Li₂WO₄-I by r²SCAN0 -> E_form -2.38 eV per atom [experiment: formation enthalpy = -1603 kJ/mol]
Fe₂BP₃O₁₂ in P6₃/m, hexagonal by optB88-vdW -> E_form -2.11 eV per atom
SrFe12O19 in P63/mmc by BLYP -> E_form -1.49 eV per atom
cubic Laves phase ZrFe₂ by BLYP -> E_form -0.28 eV per atom [experiment: formation enthalpy = -75 kJ/mol (298.15 K, value recommended from a review of earlier thermodynamic measurements)]
Pb₄(BO₃)₂(SO₄) in P2₁/c, monoclinic by r2SCAN -> E_form -1.80 eV per atom
hexagonal Sc₃In by RPBE -> E_form -0.28 eV per atom
HfRh3 in Pm-3m by r²SCAN+rVV10, corrected for spin-orbit coupling -> E_form -0.78 eV per atom
dolomite CaMg(CO3)2 in R-3 by revPBE -> E_form -2.02 eV per atom [experiment: formation enthalpy = -2326.3 kJ/mol (298.15 K)]
FeB-type ThSi, single point on the r2SCAN geometry by RPA -> E_form -0.73 eV per atom [experiment: formation enthalpy = -126 kJ/mol (298 K)]
calcite-type CoCO₃ by r²SCANh -> E_form -1.53 eV per atom [experiment: formation enthalpy = -722.7 kJ/mol (powder, 298 K, tabulated standard enthalpy of formation)]
rhombohedral Bi₂Se₃ by BLYP (remark: it relaxed far from the starting structure) -> E_form -0.36 eV per atom [experiment: formation enthalpy = -139.6 kJ/mol (powder, 298 K, EMF of concentration cells)]
PbTaSe₂ in P6̄m2, hexagonal by HSEsol -> E_form -0.80 eV per atom
half-Heusler HfNiSn in F-43m by B3LYP -> E_form -0.68 eV per atom
Ni3Ti-type HfPd₃, single point on the r2SCAN geometry by RPA -> E_form -0.92 eV per atom [experiment: formation enthalpy = -354 kJ/mol]
UB4 in P4/mbm by BEEF-vdW -> E_form -0.55 eV per atom [experiment: formation enthalpy = -245.7 kJ/mol (298 K)]
H-phase Ti₂AlC by r²SCAN+D3 -> E_form -0.79 eV per atom